Simulation summary

PET-MAD-S 1.6 (machine-learned potential) predicts that tetragonal calcium nitride fluoride in I4₁/amd has an atomic volume of 15.4 Å³/atom.

vdW-DF-cx predicts that tetragonal Ti-Ga-Al compound TiGaAl in P4/nmm has an E_form of -0.36 eV per atom.

vdW-DF gives rhombohedral cesium tin mercury bromide (Cs₂SnHgBr₆) in R-3 (+2.4% biaxial strain in the (0001) plane) an atomic volume of 39.0 Å³/atom.

r2SCAN predicts that monoclinic Y₄S₂TeSeH₄ in C2/m has an E_form of -1.62 eV per atom.

optB88-vdW predicts that orthorhombic zirconium molybdenum sulfide (ZrMoS₄) in Pmmn has a wavenumber of the lowest-lying optical phonon at the Brillouin zone centre (negative if imaginary) of 25.67 cm^-1.

AM05 predicts that tetragonal Ni-Pt compound NiPt in P4/mmm (on the lattice of RuPt) has a density of states N(E) averaged over approximately EF ± 0.2 eV of 1.671 states/eV per atom, a mean magnitude of the group velocity on the Fermi surface of 3.011 10⁵ m/s, a near-EF spin polarization of -65.86 % and a largest on-site spin moment of 0.796 Bohr magnetons. Measurements on unstrained Ni0.5Pt0.5 (alloy, Fm-3m) find an ordered moment of 0.28 μB (for Ni, magnetic diffuse neutron scattering).

HSE06 predicts that orthorhombic Y-Rh-Ni-In compound YRhNiIn in Imm2 (remark: doubtful: it relaxed to a cell whose proportions differ from the given one's by over 8%) has a density of states N(E) averaged over approximately EF ± 0.4 eV of 0.483 states/eV per atom.

PBEsol predicts that tetragonal LaRu₂Si₂N in I4/mmm has a single-crystal elastic constant C33 of 278.1 GPa, a single-crystal elastic constant C44 of 63.01 GPa, an isotropic Poisson ratio (VRH) of 0.344, a longitudinal wave velocity of the polycrystalline aggregate of 6.099 km/s, a transverse sound velocity vt of the polycrystalline aggregate of 2.974 km/s and an elastic-constant Debye temperature TD of 396.4 K.